Simulation summary

Within DFT-HSE06, the Sb_Nb defect in niobium oxide (Nb4O5) (P42/nmc, #137) (1 out of 16) (remark: doubtful: a missing or small moment may come from starting with too little spin, or none) is found to have a density of states within about 0.4 eV of the Fermi level of 0.169 states/eV per atom.

The O_i⁰ defect in Sr2Pd6BSi (C2/m, #12) (30-atom supercell) was studied in DFT-r2SCAN, where its density of states within about 0.4 eV of the Fermi level equals 0.352 states/eV per atom.

The Cu_Ga defect in yttrium gallium silicide (Y2GaSi2) (P4/mbm, #127) (1 out of 6) was studied in r2SCAN+rVV10, where its density of states within about 0.4 eV of the Fermi level equals 0.324 states/eV per atom.

Within r2SCAN+SOC, the Hf_Rh⁰ defect in hafnium rhodium phosphide (HfRhP) (P31m, #157) (27-atom supercell) is found to have a density of states within about 0.4 eV of the Fermi level of 0.440 states/eV per atom.

The Sc_Hf defect in Be-Hf compound Be2Hf (P6/mmm, #191) (1 out of 12) was studied in DFT-r2SCAN, where its density of states within about 0.4 eV of the Fermi level equals 0.522 states/eV per atom.

As measured, CuCr2O4 (I41/amd) has an ordered moment of 2.61 μB (for Cr, the total of its ferrimagnetic and antiferromagnetic components, at 2 K, by neutron diffraction, on a powder). Within DFT-PBEsol, CuCr2O4 (I41/amd) is found to have a density of states within about 0.4 eV of the Fermi level of 0.555 states/eV per atom, a spin polarisation near the Fermi level of 98.22 % and a largest spin moment on one atom of 2.307 μB.

Within DFT-PBEsol, the C_B defect in V5BGe3 (P63/mcm, #193) (1 out of 4) is found to have a density of states within about 0.4 eV of the Fermi level of 0.774 states/eV per atom.

The V_Sc⁰ defect (site 2 of 2) in scandium gold silicide (ScAuSi) (P-6m2, #187) (24-atom supercell) was studied in DFT-r2SCAN (remark: doubtful: the average over energy may be far from the value at the Fermi level itself, and can even change the other way), where its density of states within about 0.4 eV of the Fermi level equals 0.353 states/eV per atom.

A neutral C interstitial in BaFe2Al9 (P6/mmm) (24-atom cell) was studied in r2SCAN-L, where its density of states within about 0.4 eV of the Fermi level equals 0.369 states/eV per atom.

Within GAM, the V_N⁰ defect in Sc8C3N (R-3m, #166) (48-atom supercell) is found to have a density of states within about 0.4 eV of the Fermi level of 0.666 states/eV per atom.

Within DFT-HSE06, the Fe_Ti defect (site 1 of 2) in hafnium titanium niobium nitride (HfTi2NbN4) (P4mm, #99) (1 out of 8) is found to have a density of states within about 0.4 eV of the Fermi level of 0.298 states/eV per atom, a spin polarisation near the Fermi level of -2.67 %, a net spin moment of the cell of 3.367 μB and a largest spin moment on one atom of 3.369 μB.

The Y_Zn⁰ defect in Y-Sc-Zn-In compound YScZnIn (F-43m, #216) (32-atom supercell) was studied in DFT-PBEsol, where its density of states within about 0.4 eV of the Fermi level equals 0.883 states/eV per atom.

The Re_Ni defect in L12 Ni3Fe (1 out of 24) was studied in DFT-PBEsol, where its density of states within about 0.4 eV of the Fermi level equals 0.945 states/eV per atom, its spin polarisation near the Fermi level equals -50.39 % and its largest spin moment on one atom equals 2.861 μB.

Within DFT-r2SCAN, the V_Ru⁰ defect in Nb-Mo-Ru compound Nb2MoRu (P4/mmm, #123) (32-atom supercell) is found to have a density of states within about 0.4 eV of the Fermi level of 0.500 states/eV per atom.

Within HSE12, the V_Al⁰ defect (8-fold site) in hafnium tantalum aluminum carbide (Hf4Ta2Al3C3) (C2/c, #15) (24-atom supercell) is found to have a density of states within about 0.4 eV of the Fermi level of 0.340 states/eV per atom.

Within HSE06+D3(BJ), Sb substituting for Se (site 4 of 5) in Zr2Pt3Se10 (P-3m1) (1 in 30) is found to have a density of states within about 0.4 eV of the Fermi level of 0.127 states/eV per atom.

Within mBEEF, PdCuIn4 (I422) is found to have a density of states within about 0.4 eV of the Fermi level of 0.373 states/eV per atom.

Within HISS, the V_Ti⁰ defect in Ti2SiN (P63/mmc, #194) (32-atom supercell) is found to have a density of states within about 0.4 eV of the Fermi level of 0.315 states/eV per atom.

Within SOGGA, the N_i⁰ defect in B3N2As (P3m1, #156) (48-atom supercell) is found to have a density of states within about 0.4 eV of the Fermi level of 0.066 states/eV per atom.

The Tl_Tc⁰ defect in thallium technetium chloride (Tl2TcCl6) (Fm-3m, #225) (36-atom supercell) was studied in DFT-PBEsol, where its density of states within about 0.4 eV of the Fermi level equals 0.631 states/eV per atom.

Within MS-B86bl, a neutral N vacancy (next to 4 Ta) in Ta3NbC2N2 (P3m1) (32-atom cell) is found to have a density of states within about 0.4 eV of the Fermi level of 0.477 states/eV per atom.

The V_Ti⁰ defect (site 1 of 3) in hafnium titanium niobium carbide (Hf2Ti3Nb3C4) (P3m1, #156) (48-atom supercell) was studied in DFT-r2SCAN, where its density of states within about 0.4 eV of the Fermi level equals 0.566 states/eV per atom.

Within DFT-PBEsol, the V_As⁰ defect in La2AsTe (R-3m, #166) (28-atom supercell) is found to have a density of states within about 0.4 eV of the Fermi level of 0.512 states/eV per atom.

The Sc_La⁰ defect in La-Sc-Al compound LaScAl2 (Fm-3m, #225) (64-atom supercell) was studied in HSE12, where its density of states within about 0.4 eV of the Fermi level equals 0.319 states/eV per atom.